When BaPtO₃ (barium platinate) (#194) is calculated with r²SCAN, the net spin moment is 0.00 μB per atom.

We ran r²SCAN on Li2Ca2MgSiN4 (C2/m) and found that its mean atomic volume is 11.5 Å³ per atom.

When NiMo₂O₇ (#4) is calculated with r2SCAN+U, the computed bandgap is 3.49 eV.

We ran RPBE on the (110) surface of ZrRuTe (F-43m) and found that its ΔE_C (RPBE) is 2.84 eV.

We ran r²SCAN on Hf₈In₄N₅ (#164) and found that its bulk modulus B0 is 159 GPa.

We ran r2SCAN+rVV10 on LiMgAs (#216) and found that its formation energy from the elements is -0.89 eV/atom.

We ran r²SCAN on As₂O₃ (arsenic(III) oxide) (#34) and found that its net spin moment is 0.00 μB per atom.

We ran r2SCAN+rVV10 on CaTi₂N₃ (#164) and found that its formation energy from the elements is -1.81 eV/atom.

When α-manganese dioxide is calculated with a learned potential, on slabs that it relaxed and DFT didn't, the ⟨γ⟩_Wulff (MLIP-relaxed slabs, not DFT-relaxed) is 1.14 J/m2, the area fraction of the dominant facet family in the Wulff shape (MLIP-relaxed slabs, no DFT relaxation) is 34 %, the equilibrium morphology flatness from MLFF-optimised slabs without DFT re-optimisation is 1, the elongation of the equilibrium crystal shape from slabs relaxed with a machine-learned potential rather than DFT is 1.62 and the Wulff shape sphericity (MLIP-relaxed slabs, no DFT relaxation) is 0.91.

When anatase TiO2 (I41/amd) is calculated with r2SCAN+U, the D_calc is 3.86 g/cc and the formation energy with respect to competing phases is -151 meV/atom. In the lab, TiO2 (I41/amd) shows a density of 3.9 g/cm³ (anatase, theoretical density).

We ran r2SCAN+U on orthorhombic LaGaO3 (Pnma) and found that its formation energy from the elements is -3.05 eV/atom.

We ran HSE06 on Ta₁₆W₁₆O₈₇Te (#160) and found that its computed bandgap is 2.34 eV.

When RbAgUTeS₂ (#63) is calculated with r2SCAN+rVV10, the formation energy from the elements is -1.22 eV/atom.

When TaO₂F (tantalum dioxyfluoride) (#191) is calculated with HSE06, the computed bandgap is 4.55 eV. Measurements on TaO2F (perovskite-type with empty A site, Pm-3m) find a band gap of 4.1 eV (powder, diffuse reflectance).

We ran HSE06 on Y3CuSnS7 (P63) and found that its computed bandgap is 2.55 eV.

When Sr2MgN2 (I4/m) is calculated with r2SCAN+rVV10, the D_calc is 3.85 g/cc, the formation energy with respect to competing phases is 96 meV/atom and the E_coh per atom is 3.79 eV/atom.

When Ti₈N₇ (#212) is calculated with r²SCAN, the mean atomic volume is 10.1 Å³ per atom.

When KMnP3O9 (P-6c2) is calculated with r2SCAN+U, the O vacancy formation energy E_vac at the surface is 3.46 eV.

We ran r²SCAN on Ta₂MoSi (#133) and found that its D_calc is 12.49 g/cc, its E_coh per atom is 6.92 eV/atom and its density of states at the Fermi energy is 0.613 per eV per atom.

We ran r²SCAN on NbVO5 (P4/n) and found that its D_calc is 4.03 g/cc, its formation energy with respect to competing phases is 7 meV/atom and its E_coh per atom is 6.33 eV/atom.

When Hg₉O₂F₁₄ (#147) is calculated with r2SCAN+rVV10, the bulk modulus B0 is 89 GPa.

When Rb₆Al₃H₄F₁₁ (#123) is calculated with r²SCAN, the bulk modulus B0 is 27 GPa.

When the (310) face of La₂Ir₃Al₉ (#63) is calculated with r²SCAN, the surface energy γ is 1.54 J/m2.

When the (110) face of Ta₂MoN₅ (#63) is calculated with learned potential, on a structure that it relaxed and DFT didn't, the MLIP adsorption energy of H (MLIP-relaxed structure, no DFT relaxation) is -0.65 eV, the MLIP adsorption energy of OH at the MLIP-relaxed geometry, without DFT relaxation is -0.70 eV and the MLIP-predicted ΔE_H* − ΔE_OH* on a structure relaxed with the MLIP only is 0.05 eV.

When the (114̄) face of Ir₂Ga (#6) is calculated with r²SCAN, the surface energy γ is 1.83 J/m2.

When RhPdCu2ZnAl3 (P4/nmm) is calculated with r²SCAN, the shear elastic modulus is 52 GPa and the Young modulus is 140 GPa.

When the (10-1) surface of Tl2WO4 (P-1) is calculated with r2SCAN+rVV10, the surface energy γ is 0.22 J/m2.

When Li₃Y₇Ge₂S₈ (#1) is calculated with r²SCAN, the computed direct band gap is 0.40 eV.

We ran r2SCAN+rVV10 on gahnite (zinc aluminate) and found that its computed bandgap is 4.77 eV.

We ran LDA on V₄RuPt₇ (#35) and found that its bulk modulus B0 is 297 GPa.

When BaBi3 (Pm-3m) is calculated with r2SCAN+rVV10, the formation energy from the elements is -0.56 eV/atom.

When PtS₂ (platinum disulfide) (#164) is calculated with r2SCAN+D3, the interlayer sliding barrier is 4.38 meV/Å^2 and the sliding barrier ΔE_slide (larger value if there are two inequivalent gaps) is 4.38 meV/Å^2.